Computed values

* Tl2B2Se7 (C2/c), (010) slab: DFT (r2SCAN) E_surf 0.12 J/m²
* Y2Zr3Si4 (P41212), (101) slab: r²SCAN+rVV10 E_vac − EF 4.23 eV
* La3Ni3Al (Cmcm), (010) surface: DFT (r2SCAN) (remark: on (010), C next to La, H to La and Ni) DFT-r2SCAN reaction barrier for CH4 dissociation from the adsorbed molecular precursor 0.71 eV, kinetic barrier to dissociative adsorption of CH4 gas with the r2SCAN meta-GGA 0.611 eV, EFS(CH4 dissociation, adjacent fragments, r²SCAN) -0.71 eV, CH4 dissociation TS energy (r2SCAN) 0.61 eV
* HfMnAs (Pnma), (210) slab: DFT (r2SCAN) E_vac − EF 4.01 eV
* VZn2 (I4/mmm), (103) slab: DFT (r2SCAN) E_vac − EF 4.59 eV
* Zn8GeSi7Sb16 (I-4): HSEsol density ρ 5.29 g/cm^3, energy relative to competing phases 37 meV atom⁻¹
* Zr3WN6 (Cmc21): hybrid DFT (HSE06) theoretical band gap 2.57 eV
* Ca7Ge3O2 (Cmmm), (010) slab: RPBE DFT-RPBE adsorption energy E_ads of N 0.01 eV
* ordered Ga0.5Al0.5As0.5P0.5 (R3m): hybrid DFT (HSE06) Nv*K* for holes (HSE06) 1.1, minimum effective mass of holes over all directions at the HSE06 level 0.41 m0, HSE06 hole effective mass along the heaviest direction 1.05 m0, minimum vertical separation between the two highest valence bands near the VBM (HSE06) 0.05 eV, assured hole Fermi surface complexity factor (HSE06) 1.1, assured m*_DOS,h (HSE06) 0.55 m0
* Zr2NiGa3 (Cm), (20-1) slab: RPBE DFT-RPBE adsorption energy E_ads of N -1.35 eV
* BaS2 (C2/c): hybrid DFT (HSE06) theoretical minimum direct energy gap 2.73 eV, theoretical band gap with SOC 2.70 eV; vs measured: BaS2 (C2/c): band gap 2.7 eV (film, 295 K, optical transmission)
* Al2TeSe2 (Cc), (201) slab: DFT (r2SCAN) E_surf 0.32 J/m²
* ZnCN2 (I-42d): r²SCAN+rVV10 net magnetic moment μ 0.00 μB/atom
* MgCd (Pmma), (011) surface: DFT (r2SCAN) E_surf 0.65 J/m²
* Zn3Ni3(AsO4)4 (P21/c): r²SCAN+U theoretical band gap 2.46 eV
* Pd9Tl2Sb (I4mm): DFT (r2SCAN) density ρ 12.50 g/cm^3, energy relative to competing phases 19 meV atom⁻¹, cohesive energy per atom 3.91 eV per atom, DOS at EF 0.49 per eV per atom